Computed values

| Crystal | Symmetry | System | expt. | Method | Remark | Result |
|---|---|---|---|---|---|---|
| orthorhombic YMnCo | Imma | -2% biaxial strain in the (001) plane | - | MACE-MPA-0 (machine-learned potential) | - | E(ε) − E(0) 3.394 meV per atom; average in-plane stress (tensile positive) -1.718 GPa |
| Sr2BiTaO6 | Pmm2 | - | - | r2SCAN meta-GGA | doubtful: it includes the strain energy of another functional's geometry | heat of formation -2.65 eV/atom |
| orthorhombic Cu5AgSn2 | Pmm2 | - | - | BLYP | - | mean atomic volume 16.8 Å^3/atom |
| tetragonal BaCaHf2O6 | I-42m | - | - | DFT (PBE) | - | calculated Eg (direct) 4.198 eV |
| SnSi3 | P2/m | - | - | HSE06@PBE | - | calculated bandgap energy 0.68 eV |
| trigonal ZrSiC2 | P3m1 | - | - | SevenNet-l3i5 (machine-learned potential) | - | mean atomic volume 13.6 Å^3/atom |
| α-Ti | - | - | - | DFT-LDA | without LO-TO splitting | maximum zone-center phonon frequency (no LO-TO splitting) 211 cm⁻¹ |
| cubic LiSrTiH6 | F-43m | - | - | DFT (PBEsol) | - | largest local magnetic moment (spin contribution) 0.725 μ_B |
| rhombohedral In2GaAlO6 | R3 | - | - | HSE03 | - | calculated bandgap energy 3.52 eV |
| KLaSn2O6 | Amm2 | - | - | DFT (PBEsol) | doubtful | orientationally averaged effective hole mass (harmonic average) 1.803 mₑ |
| half-Heusler MgAuSn | - | - | volume 21.95 Å³/atom (diffraction) | PBE+D3(BJ) | - | mean atomic volume 22.5 Å^3/atom |
| orthorhombic PtRuGeSi | Pmn21 | - | - | MACE-MPA-0 (machine-learned potential) | doubtful: it relaxed to a cell whose proportions differ from the given one's by over 8% | heat of formation -0.56 eV/atom |
| monoclinic Hf2ZrTiN4 | P2/m | +1% biaxial strain in the (001) plane | - | DFT (PBEsol) | - | mean atomic volume 11.2 Å^3/atom |
| LaYO3 | P3m1 | - | LaYO3 (Pnma): static permittivity 29 (film, La2O3 and Y2O3 combined 1:1) | DFT (PBE) | - | static k value 24.3 |
| CuIn2GeO6 | P-6m2 | +3% biaxial strain in the (11-20) plane | - | DFT-LDA | - | εzz (z normal to the (11-20) plane) -3.738 % |
| rhombohedral In3ScO6 | R32 | - | - | DFT (PBE) | - | heat of formation -2.04 eV/atom |